| crystal | symmetry | case | functional | remark | result | experimental value |
|---|---|---|---|---|---|---|
| EuIn4 | - | (110) surface slab, ≈9 Å thick, In → Sn substitution at the outermost In sites | r²SCAN | - | spin polarisation near the Fermi level 26.09 %; largest spin moment on one atom 6.997 μB | - |
| V5Si | Cmmm | (010) surface, 6.1 Å film | r²SCAN | - | calculated band gap 0.0 eV | - |
| NbMo5Pt2 | P-4m2 | - | r²SCAN | - | density of states within about 0.4 eV of the Fermi level 1.018 states/eV per atom; energy of mixing from Mo3Pt and Nb3Pt in the Pm-3n structure -1.584 meV/atom | - |
| Sc2Zn3Si | Fmmm | - | vdW-DF-C09 | - | density of states within about 0.4 eV of the Fermi level 0.542 states/eV per atom | - |
| Mg4IrZn | I4/m | Au substituting for Ir, 1 in 10 | mBEEF | - | density of states within about 0.4 eV of the Fermi level 0.407 states/eV per atom | - |
| Fr2Ag2HfSe4 | C2 | silver-site platinum (site 1 of 2), 1/8 substitution | r²SCAN | - | lattice constant a 6.304 Å; lattice constant b 14.64 Å; lattice constant c 6.375 Å; mean distance from the doped site to its 4 nearest neighbours 2.558 Å; change in volume per atom -0.987 % | - |
| Si2As2O | Cmc2_1 | - | PBEsol | - | energy of formation -0.7 eV/atom | - |
| Nb2Pt2S6TeSe | Cm | - | HSE06+D3(BJ) | - | calculated band gap 0.0 eV | - |
| C40 CrSi2 | - | chromium-site sulfur, 1/9 substitution | PBE0 | - | calculated widest gap near the Fermi level 0.987 eV; calculated gap between filled and empty levels 0.987 eV | undoped CrSi2 (P6222): band gap 0.35 eV |
| YScPd | Pnma | (0 0 1) facet, t_film = 16.6 Å | PBEsol | - | work function 2.9 eV | - |
| Nb4NiGa | P4/mcc | neutral Ga vacancy, 24-atom cell | PBEsol | - | density of states within about 0.4 eV of the Fermi level 1.037 states/eV per atom | - |
| Pd3AuSn2Sb6 | R-3 | neutral palladium self-interstitial, simulation box of 24 atoms | HSE06 | - | density of states within about 0.4 eV of the Fermi level 0.345 states/eV per atom | - |
| SnSiGe2 | Pmc21 | - | HSE06 | - | calculated band gap 0.4 eV | - |
| SnI2O6F2 | - | Cl substituting for O (site 1 of 3) in a sheet, 1 in 18 | PBEsol | doubtful | electron affinity 5.4 eV | - |
| Mo12PtAg2Al | P2/m | neutral Mo vacancy (next to 2 Ag, 1 Al, 10 Mo and 1 Pt), 32-atom cell, from the pure elements | PBEsol | - | defect formation energy 2.8 eV | - |
| Zr3NbC2N2 | R-3m | (11-20) facet, t_film = 8.1 Å | vdW-DF | doubtful: it includes the strain energy of another functional's geometry | surface energy 2.9 J/m2 | - |
| BaInP | P4/nmm | - | PBEsol | - | lowest optical phonon at the zone centre (negative if imaginary) 25.99 cm⁻¹ | - |
| CaTi2In4 | I4/mmm | - | PBEsol | - | bulk modulus 76 GPa | - |
| Ti3W | Cmcm | (0 0 1) facet, t_film = 8.8 Å | PBEsol | - | work function 4.4 eV | - |
| Ta3TiC2Sn2 | P3m1 | neutral N interstitial, 32-atom cell, from the pure elements | PBEsol | - | defect formation energy 1.1 eV | - |
| PbHg4Se5 | Imm2 | (1 0 0) facet, t_film = 6.6 Å | HISS | - | ionization energy 5.7 eV | - |
| Sr2YCu3O6 | - | (101) film, about 11 Å thick (on the ordered crystal's own axes), with Au for the outermost Cu | r²SCAN | - | density of states within about 0.2 eV of the Fermi level 0.173 states/eV per atom; spin polarisation near the Fermi level 22.64 %; largest spin moment on one atom 0.572 μB | - |
| PtCoGe | P3m1 | - | PBEsol | - | transverse speed of sound in a polycrystal 1.734 km/s; elastic Debye temperature 245.3 K | - |
| Sc2CrF8 | C2/m | (1 1 0) facet, t_film = 10.2 Å | r2SCAN+rVV10 | - | net moment 0.4 μB/atom | - |
| CsSc2F7 | Cmmm | neutral fluorine vacancy (site 2 of 3), 30-atom host supercell, chemical potentials taken from the elemental phases | PBEsol | - | defect formation energy 6.6 eV | - |
| Zr2PdSi2 | Immm | - | r²SCAN | - | density of states within about 0.2 eV of the Fermi level 0.571 states/eV per atom | - |
| Fe4CoPdNi2 | I4mm | - | PBEsol | - | bulk modulus 210 GPa | - |
| VSn2 | - | (0001) film, about 7 Å thick, with Ge for the outermost Sn | PBEsol | - | net moment 0.6 μB/atom | - |
| YHOSe | P2_1/m | (0 1 0) facet, t_film = 9.9 Å | PBEsol | - | surface energy 0.7 J/m2 | - |
| BaSrZnAl | R3m | strontium-site potassium, 1/7 substitution | HSE06 | - | substitution energy 0.8 eV | - |
| RuNbO4 | P-42_1m | oxygen-site nitrogen (next to 1 Nb and 2 Ru), 1/16 substitution | r²SCAN | - | density of states within about 0.4 eV of the Fermi level 0.310 states/eV per atom | - |
| Sr4PdZn3 | Pmm2 | neutral strontium vacancy (next to 2 Pd and 4 Zn), 32-atom host supercell, chemical potentials taken from the elemental phases | HSE06 | doubtful: it includes the strain energy of another functional's geometry | defect formation energy 1.7 eV | - |